DFT results

[HSE06@PBE] trigonal MoSSe in P3m1, No. 156: calculated band gap = 0.76 eV [expt.: MoSSe (P3m1): optical gap 1.68 eV (film, 1 layer, photoluminescence)]
[HSEsol] ordered GaSe0.5S0.5, nanosheet: calculated band gap = 3.06 eV
[LDA] orthorhombic scandium vanadium hydride ScVH2 in Pmmm, No. 47: calculated band gap = 0.00 eV
[PBE] orthorhombic platinum palladium silicide Pt3Pd3Si2 in Pmmm, No. 47: calculated band gap = 0.00 eV
[HSE06@PBE] h-BN, under uniaxial strain of -0.8% in the [1-100] direction (remark: doubtful: the k-points may have missed a band edge, or a crossing of bands): calculated band gap = 4.80 eV [expt.: unstrained BN (hexagonal, P63/mmc): band gap 5.96 eV (indirect)]
[HSE06] tetragonal ordered Na0.5Li0.5Cl in P4/mmm, No. 123: calculated band gap = 7.02 eV
[r2SCAN] cubic lutetium rhodium boride LuRh3B in Pm-3m, No. 221: calculated band gap = 0.00 eV
[PBE0] trigonal Ge2Si in P3m1, No. 156, under uniaxial strain of +2% in the [11-20] direction: calculated band gap = 1.27 eV
[GW (G0W0@PBE)] MgSnO2 in P4mm: calculated band gap = 2.33 eV
[PBE] monoclinic zinc bismuth niobium nitride Zn2BiNbN4 in Pm, No. 6, -1.5% isotropic strain within the (010) plane: calculated band gap = 0.82 eV
[HSE06] cubic sodium titanium chloride Na2TiCl6 in Fm-3m, No. 225: calculated band gap = 3.31 eV
[PBE0@PBE] zinc telluride ZnTe, -3% (110) biaxial strain, out-of-plane dimension fixed: calculated band gap = 2.83 eV [expt.: unstrained ZnTe (F-43m): band gap 2.26 eV (bulk)]
[LDA] SnGe4Si7 in Cm, +0.75% uniaxial strain along [010]: calculated band gap = 0.30 eV
[HSE06] rhombohedral Al2SbBi in R3m, No. 160: calculated band gap = 1.08 eV
[GW (G0W0@PBEsol)] GaN in P63/mmc: calculated band gap = 2.42 eV [expt.: GaN (P63mc): band gap 3.5 eV (bulk)]
[PBEsol] PdNiB in Pmn21: calculated band gap = 0.00 eV